{"compound": "CdZnMg2Te4", "space_group": "Pm", "method": "r²SCAN", "remark": "doubtful: it includes the strain energy of another functional's geometry", "energy of mixing ΔE_mix (reference states: MgCdTe2 and MgZnTe2, both in space group R3m) [meV atom⁻¹]": 2.306}
{"compound": "Al3GaIn2N6", "space_group": "P3m1", "system": "Hg replacing Al (site 2 of 3), 1/9 substitution", "method": "PBE", "ΔE_sub [eV]": 6.0}
{"compound": "SrCuNiAs2", "space_group": "I-4m2", "method": "PBE+rVV10L", "electronic density of states near the Fermi level (within about 0.4 eV) [states/eV per atom]": 0.400}
{"compound": "GaZr6Te2", "space_group": "P-62m", "method": "PET-OMat-S (machine-learned potential)", "formation energy per atom [eV per atom]": -0.6}
{"compound": "L12 Pd3Ti", "system": "(111) facet, film thickness 4.5 Å", "method": "PBE", "electronic density of states near the Fermi level (within about 0.2 eV) [states/eV per atom]": 0.916}
{"compound": "CdHgSe2", "space_group": "P3m1", "system": "(11-20) facet, film thickness 8.8 Å", "method": "PBE+D4", "EA [eV]": 4.4}
{"compound": "hcp titanium", "method": "PBE", "electronic density of states near the Fermi level (within about 0.4 eV) [states/eV per atom]": 1.257}
{"compound": "TiHfN", "space_group": "Cmmm", "system": "Nb replacing Hf, 1/8 substitution", "method": "r²SCAN", "electronic density of states near the Fermi level (within about 0.4 eV) [states/eV per atom]": 0.427}
{"compound": "HfZrO4", "space_group": "Pc", "system": "(010) surface, 5.0 Å film", "method": "LDA", "E_vac − E_VBM [eV]": 7.4}
{"compound": "TaBiSe4", "space_group": "Cm", "system": "two-dimensional crystal, layer count 1", "method": "PBE+D3(BJ)", "formation energy per atom [eV per atom]": -0.3}
{"compound": "CuAuSn", "space_group": "I4/mmm", "system": "(001) surface, 12.8 Å film", "method": "PBE", "remark": "doubtful", "electronic density of states near the Fermi level (within about 0.2 eV) [states/eV per atom]": 0.399}
{"compound": "Na2Zn2S3", "space_group": "P21/c", "system": "(010) surface, 7.1 Å film", "method": "PBEsol", "avg. NN distance r_NN [Å]": 2.376, "distance between the top and bottom atomic planes of the slab [Å]": 5.678, "minimum nearest-neighbour distance [Å]": 2.184}
{"compound": "Ga2CO", "space_group": "R3m", "method": "SevenNet-l3i5 (machine-learned potential)", "remark": "without LO-TO splitting", "ω_max(Γ) [1/cm]": 648}
{"compound": "wurtzite AlN", "space_group": "P63mc", "measured": "band gap 6.2 eV (adamantine, 300 K)", "method": "HSE06@PBE", "computed direct gap E_g,dir [eV]": 5.393}
{"compound": "Pt4GeSi", "space_group": "C2/m", "system": "Zn replacing Si, 1/4 substitution", "method": "PBE", "remark": "doubtful", "electronic density of states near the Fermi level (within about 0.4 eV) [states/eV per atom]": 0.322}
{"compound": "Ga2In2S3Se", "space_group": "Pm", "system": "Cd replacing In (next to 1 Ga, 2 S and 1 Se), 1/8 substitution", "method": "PBE", "cell length a [Å]": 5.665, "cell length b [Å]": 3.894, "cell parameter along the c axis [Å]": 9.838, "mean distance between the dopant and its 4 nearest neighbours [Å]": 2.613, "relative change in mean atomic volume [%]": 9.132}
{"compound": "H2CdO2", "space_group": "P-3m1", "method": "PBE+D3(BJ)", "harmonic mean of the directional hole effective masses [m_e]": 1.178}
{"compound": "PdCdLi2", "space_group": "Fm-3m", "system": "In replacing Cd, 25% In doping", "method": "r²SCAN", "remark": "doubtful", "electronic density of states near the Fermi level (within about 0.4 eV) [states/eV per atom]": 0.272}
{"compound": "Ta2AsP", "space_group": "Imm2", "system": "Hf replacing Ta (next to 2 As and 4 P), 10% Hf doping", "method": "PBE", "cell length a [Å]": 3.390, "cell length b [Å]": 3.430, "cell parameter along the c axis [Å]": 11.65, "mean distance between the dopant and its 6 nearest neighbours [Å]": 2.626, "relative change in mean atomic volume [%]": 1.257}
{"compound": "IrRuO4", "space_group": "Cmmm", "system": "(010) facet, film thickness 6.3 Å", "method": "r²SCAN", "E_surf [J/m^2]": 1.5}
{"compound": "TiNiCl6", "space_group": "R3", "method": "rev-vdW-DF2", "remark": "doubtful", "harmonic mean of the directional hole effective masses [m_e]": 3.685}
{"compound": "In3P2As", "space_group": "I4/mmm", "method": "LDA", "electronic density of states near the Fermi level (within about 0.4 eV) [states/eV per atom]": 0.509}
{"compound": "spinel magnesium indium oxide", "method": "r²SCAN+D4", "m_e* [m_e]": 0.28}
{"compound": "barium disulfide", "space_group": "C2/c", "system": "As replacing S, 25% As doping", "measured": "BaS2 (C2/c): band gap 2.72 eV (nanostructure, diffuse reflectance)", "method": "PBEsol", "remark": "doubtful", "computed max. energy gap near E_F [eV]": 0.290}
{"compound": "AlAg", "space_group": "P-6m2", "system": "(11-20) facet, film thickness 7.4 Å", "method": "PBE+D3(BJ)", "workfunction [eV]": 4.2}
{"compound": "zinc-blende gallium antimonide", "space_group": "F-43m", "system": "neutral vacant Sb site, Ga-rich environment, 32 atoms per supercell", "method": "PBEsol", "remark": "doubtful", "energy of formation [eV]": 2.4}
{"compound": "ZnMgSe2", "space_group": "P63mc", "method": "HSE06", "computed max. energy gap near E_F [eV]": 2.617, "computed energy gap between occupied and unoccupied states [eV]": 2.617}
{"compound": "Mo4Nb3", "space_group": "C2/m", "system": "(001) facet, film thickness 14.2 Å", "method": "MACE-MPA-0 (machine-learned potential)", "E_surf [J/m^2]": 2.8}
{"compound": "HgPb3SeTe3", "space_group": "Amm2", "system": "(010) facet, film thickness 18.2 Å", "method": "PBE", "E_vac − E_VBM [eV]": 4.5}
{"compound": "CdInAlO4", "space_group": "R3m", "system": "Sn substituting for Al, 1 in 4", "method": "PBE", "computed max. energy gap near E_F [eV]": 0.658, "computed energy gap between occupied and unoccupied states [eV]": 0.000}
{"compound": "CuAgLa2Si2", "space_group": "P-6m2", "method": "MACE-MPA-0 (machine-learned potential)", "polycrystalline shear modulus in the Voigt-Reuss-Hill approximation [GPa]": 31.86, "E_VRH [GPa]": 81.07, "stiffness matrix element C11 [GPa]": 123.5, "stiffness matrix element C12 [GPa]": 43.16, "stiffness matrix element C13 [GPa]": 37.58, "stiffness matrix element C33 [GPa]": 71.53}
{"compound": "monoclinic zirconium dioxide", "system": "Ta replacing Zr, 25% Ta doping", "method": "LDA", "remark": "doubtful", "total magnetic moment per cell [μB]": 0.001, "maximum site-projected spin moment [μB]": 0.000}